DFT results

1. Ba2CaCl6 [#139]: PBE (remark: without LO-TO splitting) maximum zone-center phonon frequency (no LO-TO splitting) 317 1/cm
2. Mn2Cu3Ni3 [P-4m2]: MACE-MPA-0 (machine-learned potential) (remark: without LO-TO splitting) maximum zone-center phonon frequency (no LO-TO splitting) 251 1/cm
3. cubic strontium fluoride: PBE+D3 (remark: without LO-TO splitting) maximum zone-center phonon frequency (no LO-TO splitting) 278 1/cm [lab value: highest zone-centre phonon 383 cm⁻¹ (fluorite, 300 K)]
4. NbWC [P3m1]: SevenNet-l3i5 (machine-learned potential) (remark: without LO-TO splitting) maximum zone-center phonon frequency (no LO-TO splitting) 523 1/cm
5. Na3Cl2Br [#139], (110) in-plane biaxial strain of +3%: PBEsol (remark: without LO-TO splitting) maximum zone-center phonon frequency (no LO-TO splitting) 206 1/cm
6. ZrO2 [P42/nmc], +4.5% shear strain between [001] and [100]: PBE (remark: without LO-TO splitting) maximum zone-center phonon frequency (no LO-TO splitting) 627 1/cm [lab value: unstrained ZrO2 (tetragonal, P42/nmc): highest zone-centre phonon 648 cm⁻¹ (powder, Raman spectroscopy)]
7. In3BP2As2 [R3m]: PBE (remark: without LO-TO splitting) maximum zone-center phonon frequency (no LO-TO splitting) 677 1/cm
8. ZnSnO2 [#99]: rev-vdW-DF2 (remark: without LO-TO splitting) maximum zone-center phonon frequency (no LO-TO splitting) 520 1/cm